First-principles data

At the PBE+D3(BJ) level, Co1 H3 Sn1 (Cmcm, No. 63) shows a longest distance from Co to its first shell of neighbours of 1.624 Å.
At the EAM (force field) level, Ni (I4/mmm, No. 139) (remark: doubtful: the cell is unstable against strain in DFT) shows an elastic constant C11 of 96.94 GPa, an elastic constant C12 of 154.3 GPa, an elastic constant C13 of 112.8 GPa, an elastic constant C33 of 250.3 GPa and an elastic constant C44 of 91.63 GPa.
According to DFT (LDA), Cu3Te2 (P4mm) has a density of states within about 0.2 eV of the Fermi level of 0.408 states/eV per atom.
At the DFT-r2SCAN level, Cd4 Mg2 Se3 Te3 (P3m1, No. 156) (-0.8% axial strain in the [11-20] direction) shows a calculated smallest direct gap of 0.933 eV.
At the PBE0@PBE level, Ag2 Nb1 O6 Ta1 (R3, No. 146) (+2% equibiaxial strain in (11-20)) shows a calculated band gap of 4.53 eV.
According to SevenNet-0+D3(BJ) (machine-learned potential), Na2 Nb4 O11 (C2/m, No. 12) has a bulk modulus of 55 GPa.
According to EAM (force field), Ni6 Ta1 W1 (P-6m2, No. 187) has a volume of 11.8 Å³/atom.
At the PBE+D3(BJ) level, Hf2 I3 P3 (Pm, No. 6) (+2% equibiaxial strain in (001)) shows a lattice constant a of 8.011 Å, a lattice constant b of 3.730 Å, a lattice constant c of 8.771 Å, a density of 5.802 g/cm³, a mean distance to the nearest neighbour of 2.553 Å and a shortest distance from P to its first shell of neighbours of 2.208 Å.
At the DFT-PBE level, CeRhIn5 (P4/mmm) shows a spin polarisation near the Fermi level of 48.40 % and a largest spin moment on one atom of 0.695 μB. Measurements on it find an ordered moment of 0.75 μB (for Ce).
At the DFT-r2SCAN level, a 2D form of S5 Se1 W3 (uniaxial strain ε$_{xx}$ = +1.5%, x ∥ shortest lattice vector) shows an energy relative to the unstrained cell of 2.781 meV/atom and a uniaxial stress, positive in tension of 2.031 N/m.
According to MACE-MPA-0 (machine-learned potential), IrMn (P4/mmm) (+3% uniaxial strain along [110]) (remark: doubtful: it relaxed to a cell whose proportions differ from the given one's by over 8%) has an energy relative to the unstrained cell of 5.717 meV/atom and a uniaxial stress, positive in tension of 3.721 GPa.
According to PBE+D3, Ca1 In1 P2 Rb1 (P-4m2, No. 115) has a calculated band gap of 0.86 eV.
According to DFT-PBEsol, Sn1 Te1 (R-3m, No. 166) (lattice fixed to that of GeTe) has a mean distance to the nearest neighbour of 2.969 Å and a mean distance from the Sn site to its 6 nearest neighbours of 2.969 Å.
According to DFT-r2SCAN, Cd1 Se1 Te1 Zn1 (R3m, No. 160) has a lowest optical phonon at the zone centre (negative if imaginary) of 39.63 cm⁻¹.
At the DFT (LDA) level, Co4 Ge1 Si1 (P-6m2, No. 187) shows a calculated band gap of 0.00 eV.
According to DFT-PBE, Ga1 In2 N5 Sc2 (R3m, No. 160) has a volume of 11.8 Å³/atom.